First-principles data

1. Bi2MgS4 in C2/m: r2SCAN calculated least direct gap 2.12 eV, calculated band gap with spin-orbit coupling 1.45 eV
2. Sc2TeSe2 in Immm: r2SCAN+rVV10 calculated least direct gap 1.50 eV, calculated band gap with spin-orbit coupling 0.75 eV
3. Na2CeS3 in C2/m: r2SCAN calculated least direct gap 1.54 eV
4. Bi2Ge2Te5 in R3m: r2SCAN+rVV10 calculated least direct gap 0.43 eV, calculated band gap with spin-orbit coupling 0.00 eV
5. Pr3RuO7 in Amm2: r2SCAN (remark: 4f levels left out) calculated least direct gap 1.32 eV
6. Sc3MoO7 in C2221: r2SCAN+U calculated least direct gap 1.31 eV
7. GeSiSe3 in C2/m: r2SCAN+rVV10 calculated least direct gap 1.09 eV
8. Ba3ScRhO6 in R-3c: r2SCAN calculated least direct gap 2.69 eV
9. MgSnO3 in I4/mcm: r2SCAN calculated least direct gap 2.70 eV, calculated band gap with spin-orbit coupling 2.42 eV [measured: MgSnO3 (phase not stated): optical gap = 3.38 eV (film, direct allowed, spray-deposited from 1:1 Mg:Sn solution, annealed at 500 C, Tauc plot)]
10. GaAlS3 in Cc: r2SCAN calculated least direct gap 2.76 eV
11. MoS2 in P-6m2: r2SCAN+rVV10 calculated least direct gap 1.76 eV
12. BaSr(SO4)2 in P-3m1: r2SCAN calculated least direct gap 5.64 eV
13. Ag3VO4 in I-42m: r2SCAN calculated least direct gap 1.13 eV
14. Cu2VO3(PO4) in Cm: r2SCAN calculated least direct gap 1.43 eV
15. ThNI in P4/nmm: r2SCAN+rVV10 calculated least direct gap 3.04 eV, calculated band gap with spin-orbit coupling 2.80 eV
16. β-BaZrF6: r2SCAN calculated least direct gap 7.23 eV
17. Mg2Ta2O7 in P-1: r2SCAN calculated least direct gap 4.61 eV, calculated band gap with spin-orbit coupling 4.47 eV
18. MgGa2GeN4 in I-42m: r2SCAN calculated least direct gap 2.62 eV
19. CaMg2P2 in P-3m1: r2SCAN calculated least direct gap 2.81 eV
20. Ba3Cr2S6 in R-3c: r2SCAN calculated least direct gap 1.33 eV
21. CdIn2SiAs4 in I-42m: r2SCAN+rVV10 calculated least direct gap 0.66 eV
22. iron ludwigite (Fe3O2(BO3)) in Pbam: r2SCAN+U calculated least direct gap 1.11 eV
23. SrSe2O5 in P-1: r2SCAN calculated least direct gap 3.79 eV
24. TlBiSe2 in R-3m: r2SCAN+rVV10 calculated least direct gap 0.34 eV, calculated band gap with spin-orbit coupling 0.18 eV
25. Ni4Mo4O17(O2) in P1: r2SCAN+U calculated least direct gap 0.82 eV
26. MgPdTeO6 in P-31c: r2SCAN calculated least direct gap 2.11 eV, calculated band gap with spin-orbit coupling 2.09 eV
27. Ta2O5 in Pmmn: r2SCAN calculated least direct gap 3.51 eV, calculated band gap with spin-orbit coupling 2.85 eV [measured: Ta2O5 (Amm2): band gap = 4.0 eV (powder, diffuse reflectance); Ta2O5 (phase not stated): band gap = 4.0 eV]
28. As2TeSe2 in R3m: r2SCAN+rVV10 calculated least direct gap 0.72 eV, calculated band gap with spin-orbit coupling 0.49 eV [measured: As2TeSe2 (amorphous): optical gap = 1.01 eV (optical absorption edge)]
29. Ag2ZrF6 in P42/mnm: r2SCAN calculated least direct gap 2.82 eV
30. NaBa4CuO4(CO3)2 in I-42m: r2SCAN calculated least direct gap 2.04 eV
31. In5As3S3 in Pmm2: r2SCAN+rVV10 calculated least direct gap 0.64 eV
32. In2TeS4 in I4/m: r2SCAN+rVV10 calculated least direct gap 2.16 eV, calculated band gap with spin-orbit coupling 1.87 eV